Calculated properties

| formula | symmetry | system | theory | result | measured |
|---|---|---|---|---|---|
| Ba4CuAuSb2 | P4/mmm | - | BEEF-vdW | calculated band gap Eg 0.48 eV | - |
| Y2Zn2Pb | P4/mbm | - | PET-OMAD-S (machine-learned potential) | Voigt–Reuss–Hill shear modulus 37.10 GPa; isotropic Young's modulus in the Voigt–Reuss–Hill (VRH) scheme 92.81 GPa; single-crystal elastic constant C11 111.2 GPa; single-crystal elastic constant C12 32.45 GPa; single-crystal elastic constant C13 45.34 GPa; single-crystal elastic constant C33 90.82 GPa | - |
| V6CuTeSe | P-6 | - | HISS+SOC | electronic DOS in a window of about ±0.2 eV centered on the Fermi energy 0.321 states/eV per atom | - |
| VAu2 | Cmcm | +1.2% biaxial strain in the (010) plane | HSE | atomic volume 17.3 Å³/atom | unstrained VAu2 (Cmcm): volume = 15.93 Å³/atom (diffraction) |